{"formula": "CuMg2InSe4", "sg": "I-42m", "case": "pH: 7", "xc": "a Pourbaix diagram (r2SCAN+rVV10, with tabulated energies of ions and oxides)", "driving force to decompose in water at pH 7 and 1.23 V [eV per atom]": 3.08, "share of its atoms other than O and H that dissolve or leave as gas at pH 7 and 1.23 V [%]": 75, "volume of the solids with oxygen that it turns into at pH 7 and 1.23 V, over its own": 0.4}
{"formula": "TiWP2", "sg": "Imm2", "case": "(101) face", "xc": "r2SCAN", "surface energy [J/m²]": 2.24}
{"formula": "CdAlSbS", "sg": "Pca21", "xc": "r2SCAN", "electronic permittivity by r2SCAN": 7.73}
{"formula": "Ti6PtIn", "sg": "Pm-3", "case": "(211) face", "xc": "r2SCAN", "work function [eV]": 3.77}